Simulation summary

At the r²SCAN level, O8Pt3Sn (Pm, no. 6) shows a mass density of 9.25 g/cm^3, an energy above the convex hull of competing phases of 56 meV per atom and a cohesion energy of 4.47 eV atom⁻¹. At the r2SCAN+rVV10 level, La2O8Si2Sr (R-3m, no. 166) shows a mean atomic volume of 13 A^3/atom. At the B3LYP, of the electrons alone, at long wavelengths level, Al2C5Li2N10Zn (C222, no. 21) shows a birefringence magnitude of 0.483. According to optB86b-vdW, Rb3O (P63/mcm) has an E_form of -0.8 eV atom⁻¹. According to r2SCAN+U, rhodium vanadate (RhVO4) (Cc, no. 9) has a bulk modulus B0 of 155 GPa. According to r2SCAN+rVV10, the (010) face of Sb2Se2Te (Pnma, no. 62) has a surface energy σ of 0.2 J/m^2. According to a learned potential, in random cells that it relaxed and DFT didn't, Cs2PdSn2Te9Tl2 (Fmmm, no. 69) (pair: Cs Tl) has a MLFF-predicted energy of ordering for MLFF-relaxed structures not relaxed in DFT of 15 meV per atom. According to r2SCAN's bands fitted to HSE06's (with spin-orbit coupling), ordered Mg0.25Cd0.75Sb2 (C222, no. 21) (temperature: 300, bands: hse06, doping: 19) has a band gap (+) or band overlap (−) of the band structure used, in HSE06 with SOC of 0.62 eV. According to r2SCAN+rVV10, galena (lead(II) sulfide) has a mean atomic volume of 26 A^3/atom. Experiment gives it a volume of 25.98 Å³/atom (200 K, diffraction). According to Boltzmann equation in r2SCAN+U, with Cr's mass set to 27, Cr2O10TiV2 (P2_1/c, no. 14) (temperature: 300, mass of: Cr, mass: 27.0) has a mean phonon Γ/ω at 300 K (r2SCAN+U BTE, atomic mass of one species altered) of 0.95 %, a coherence fraction κC/κL at 300 K (r2SCAN+U, BTE, one element's mass changed) of 5.23 %, a τ_4ph⁻¹/τ_tot⁻¹ of heat-carrying modes (300 K, BTE, r²SCAN+U, modified mass for one element) of 2.8 % and a phonon mean free path at 50% cumulative lattice thermal conductivity at 300 K (BTE, r2SCAN+U, one element's mass changed) of 67.0 nm. At the r²SCAN level, the (015) face of Fe2Zn (Immm, no. 71) shows a surface energy σ of 2.0 J/m^2. According to r2SCAN+rVV10, the (102) face of BrCsK8 (I4/mmm, no. 139) (remark: perhaps lowered by a distortion) has a surface energy σ of 0.2 J/m^2.